First-principles data

At the r²SCAN level, copper cobalt oxide (Cu<sub>2</sub>CoO<sub>3</sub>) (#59) shows a ρ of 6.44 g/cm³, a ΔE vs. competing phases of 151 meV/atom and an atomization energy per atom of 4.35 eV/atom.

At the GGA-PBE level, tungsten cobalt boride (W<sub>4</sub>Co<sub>4</sub>B<sub>3</sub>) (#6) shows a volume per atom of 11.0 A^3/atom.

At the GGA-PBE level, lanthanum nickel arsenide (La<sub>2</sub>NiAs<sub>2</sub>) (#72) shows a magnetization M of 0.00 μB/atom.

At the r²SCAN level, lanthanum arsenide (La<sub>4</sub>As<sub>3</sub>) (#220) (element: H) shows an average binding energy of interstitial H of 0.67 eV/atom, a volume expansion upon H insertion of 3.0 %, a number of H atoms inserted per formula unit of 1 and an E<sub>hull</sub> of the H-filled phase (that phase excluded from the hull) of 90 meV/atom.

According to r²SCAN, P<sub>3</sub>N<sub>5</sub> (#55) has a ΔE<sub>f</sub> of -0.29 eV/atom. Measurements on P3N5 (phase not stated) find a formation enthalpy of -71.4 kcal/mol (relative to white phosphorus).

According to r²SCAN, BeCN<sub>2</sub> (#57) has a ρ of 2.19 g/cm³, a ΔE vs. competing phases of 5 meV/atom and an atomization energy per atom of 5.84 eV/atom.

At the HSE06 level, CdV<sub>2</sub>O<sub>5</sub>Cl<sub>2</sub> (#11) shows a computed E<sub>gap</sub> of 1.85 eV.

According to r²SCAN, L12 Fe<sub>3</sub>Ga has a volume per atom of 12.1 A^3/atom. Experimentally, Fe3Ga (Pm-3m) has a volume of 12.67 Å³/atom (diffraction).